{"formula": "monoclinic Ga₄S₇Sn", "sg": "Pc", "case": "under biaxial strain of -1% in the (001) plane", "xc": "GLLB-SC", "theoretical VBM–CBM gap [eV]": 3.79, "experiment": "unstrained Ga4S7Sn (Pc): band gap 3.1 eV"}